{"compound": "Ag4Si", "space_group": "P-42_1c", "system": "(0 0 1) surface plane, 8.6 Å film", "method": "HSEsol", "computed E_gap [eV]": 0.00}
{"compound": "CdMgSe4Zn2", "space_group": "Cm", "system": "(0 1 0) surface plane, 10.3 Å film", "method": "HISS", "computed E_gap [eV]": 3.15}
{"compound": "Co5Pt4", "system": "(110) film, about 11 Å thick ({100} on the underlying cubic axes)", "method": "PBEsol+DMFT", "computed E_gap [eV]": 0.00}
{"compound": "FePt2", "space_group": "I4_1/amd", "system": "(0 0 1) surface plane, 5.7 Å film", "method": "HSE06 hybrid DFT", "computed E_gap [eV]": 0.00}
{"compound": "Br5Cs2IK4", "space_group": "Cmmm", "method": "r2SCAN meta-GGA", "computed E_gap [eV]": 4.42}
{"compound": "Pb3SSe2", "space_group": "P2_1/m", "system": "(0 1 0) surface plane, 8.5 Å film", "method": "HSE06 hybrid DFT", "computed E_gap [eV]": 1.83}
{"compound": "D4-ordered silver antimony ditelluride", "system": "(1 1 0) surface plane, 9.0 Å film", "measured": "bulk AgSbTe2 (alloy, Fm-3m): band gap = 0.3 eV (optical reflectance)", "method": "HSE06 hybrid DFT", "computed E_gap [eV]": 0.00}
{"compound": "Cr4N", "space_group": "Fdd2", "method": "HISS", "computed E_gap [eV]": 0.00}